[PW91] LiAgP2S6 in C2, #5, -1.5% biaxial strain in the (010) plane, other dimensions held: m_e* = 1.46 m_e
[DFT (PBEsol)] Na2PdC2 in P-3m1, #164, +2% biaxial strain in the (0001) plane (remark: doubtful): mean high-frequency relative permittivity = 7.898, directionally averaged long-wavelength refractive index = 2.810
[DFT (PBE)] Hf3Nb5N8 in Fmm2, +3% biaxial strain in the (001) plane, other dimensions held (remark: doubtful: the average over energy may be far from the value at the Fermi level itself, and can even change the other way): density of states within about 0.4 eV of the Fermi energy = 0.350 states/eV per atom
[HSE06@PBE] NASICON-type RbSn2P3O12: calculated E_g^dir = 5.714 eV
[MACE-MPA-0 (machine-learned potential)] Mn5Co3Pt2 in P4/mmm, #123: average volume per atom = 13.2 Å^3/atom
[SevenNet-l3i5 (machine-learned potential)] Co2Ir2GeSi3 in Pm, #6: E_f = -0.53 eV/atom
[optB88-vdW] Sn3GeSe4 in Pm, -1% biaxial strain in the (001) plane: average volume per atom = 27.6 Å^3/atom
[PBE+D3(BJ)] wurtzite cadmium selenide: average volume per atom = 28.8 Å^3/atom; vs observed: volume 28.05 Å³/atom (diffraction)